Simulation summary

formula  space group  system  theory  result  measured
Ba2 Hf1 O12 Sr2 Zr3  P21/c  -  r²SCAN  magnetization M 0.00 Bohr magnetons per atom  -
Al3 C1 Ta3  Fd-3m  -  r²SCAN  magnetization M 0.00 Bohr magnetons per atom  -
F1 La2 N1 Se1  P21/m  -  r²SCAN  volumetric mass density 5.87 g/cm^3; formation energy ΔEcp relative to the most competing phases -18 meV/atom; cohesive energy Ec 5.96 eV atom⁻¹  -
calcium titanosilicate  C2/c  -  r²SCAN  shear modulus of elasticity 76 GPa; Young's modulus of elasticity 192 GPa  -
PtAs2  Pa-3  -  r²SCAN+rVV10  E_f -0.60 eV atom⁻¹  formation enthalpy -176 kJ/mol (give or take 0.051, at 298 K, from decomposition pressures by torsion effusion)
BaHgTe2  I4/mcm  -  r²SCAN+rVV10  magnetization M 0.00 Bohr magnetons per atom  -
B20 RuGe  P213  -  r²SCAN  volumetric mass density 10.09 g/cm^3; cohesive energy Ec 5.35 eV atom⁻¹  -
Bi9 O16 V1  P-4  -  r²SCAN  average volume per atom 16.6 A^3/atom  -
Zn31SnTe32  P-43m  -  r²SCAN+rVV10  average volume per atom 28.6 A^3/atom  -
B2 C4 Sc2 Ti3(10-17)  P63/mmc  -  r²SCAN  E_surf 2.81 J m-2  -
MgBeO2  I-42d  -  r²SCAN  shear modulus of elasticity 76 GPa; Young's modulus of elasticity 197 GPa  -
Ag4ZrO5  C2/m  neutral O vacancy  r²SCAN  total magnetic moment difference (cell with one vacancy minus perfect cell) 2.07 Bohr magnetons  -